* triclinic AlIn₅As₄Sb₂ (P1), neutral vacant arsenic site (Va(As)) (site 1 of 4), 24-atom cell, μ_i = μ_i(pure element): r²SCAN+SOC (remark: doubtful: it includes the strain energy of another functional's geometry) defect formation energy 2.47 eV
* CsHO (Pnma), (100) surface, 4.4 Å film: r2SCAN electron affinity 0.45 eV
* stibnite Sb₂S₃ (Pnma): TPSS calculated band gap 1.39 eV [measured: band gap = 1.7 eV (orthorhombic stibnite, single crystal, optical absorption)]
* rhombohedral ZnK₄Sb₂ (R3̄m): HSE12 calculated band gap 1.65 eV
* triclinic Al₂In₅Sb₇ (P1), neutral antisite antimony on the indium sublattice (Sb(In)) (site 2 of 3), 42-atom cell, μ_i = μ_i(pure element): r²SCAN+SOC (remark: doubtful: it includes the strain energy of another functional's geometry) defect formation energy 1.69 eV
* monoclinic CuRbO₂ (C2/c): HSE06 calculated smallest direct gap 3.298 eV
* monoclinic In₂Ba₃Ge₄ (C2/m): r²SCAN+SOC volume 29.3 Å³ per atom
* tetragonal FeBa₂O₂F₂ (I4/mmm): r2SCAN lattice constant a 4.017 Å, lattice constant c 14.16 Å, density 5.820 g/cm³, mean distance to the nearest neighbour 2.361 Å, mean distance from Fe to its 4 nearest neighbours 2.009 Å
* hexagonal MoHfAs (P6̄2m), (101̄0) slab, thickness t = 18.3 Å: PBEsol calculated band gap 0.00 eV
* tetragonal PtBaSi₃ (I4mm): r²SCAN+SOC (remark: doubtful: it includes the strain energy of another functional's geometry) energy of formation -0.64 eV per atom
* tetragonal CaCs₂Cl₂I₂ (I4/mmm), (100) slab, thickness t = 5.4 Å: HSE03 calculated smallest direct gap 4.764 eV
* tetragonal Al₃Zr₁₂Hf (P4/mmm), neutral vacant zirconium site (Va(Zr)) (site 2 of 5), supercell of 32 atoms: HSEsol density of states within about 0.4 eV of the Fermi level 0.795 states/eV per atom
* LaBr₃, (0001)-oriented film, ca. 11 Å thick, outermost bromine exchanged for chlorine: HSEsol ionization potential 6.96 eV
* tetragonal ordered CdS₀.₇₅Te₀.₂₅ (P4̄m2), neutral vacant tellurium site (Va(Te)), 32-atom cell, μ_i = μ_i(pure element): PBEsol defect formation energy 2.37 eV
* rhombohedral AgF₂H (R3̄m), (112̄0) slab, thickness t = 9.2 Å: HSE06@PBE ionization potential 7.48 eV
* TiRhP (P-62m), (10-10) surface, 21.5 Å film: PBEsol calculated band gap 0.00 eV
* orthorhombic NbTi₃Ge₈ (C222), substitutional vanadium impurity at the niobium site, site fraction 1/4: BEEF-vdW (remark: doubtful: it includes the strain energy of another functional's geometry) substitution energy 0.60 eV
* trigonal Ga₃In₃As₂Sb₄ (P3m1), neutral interstitial indium (Inᵢ), 36-atom cell, μ_i = μ_i(pure element): LDA (remark: doubtful: it includes the strain energy of another functional's geometry) defect formation energy 1.12 eV
* cubic HfMnF₆ (Fm3̄m), neutral interstitial hafnium (Hfᵢ), supercell of 32 atoms: LDA net spin moment of the cell 22 μB, largest spin moment on one atom 4.438 μB
* orthorhombic Co₂V₃Zr (Fmm2): PBEsol volume 13.5 Å³ per atom
* D019 InNi₃, substitutional palladium impurity at the nickel site (Pd(Ni)), site fraction 1/18: vdW-DF-C09 density of states within about 0.4 eV of the Fermi level 1.202 states/eV per atom, spin polarisation near the Fermi level -17.43 %, largest spin moment on one atom 0.183 μB
* Sn₄Rh₃, (100)-oriented film, ca. 12 Å thick, outermost rhodium exchanged for cobalt: HISS net moment 0.34 μB per atom
* monoclinic Al₃Ga₂In₃As₈ (Cm), neutral vacant aluminum site (Va(Al)) (site 3 of 3), 48-atom cell, μ_i = μ_i(pure element): r2SCAN (remark: doubtful) defect formation energy 3.63 eV
* orthorhombic GaFe₅ (Cmmm), (100) slab, thickness t = 5.9 Å: r2SCAN calculated band gap 0.00 eV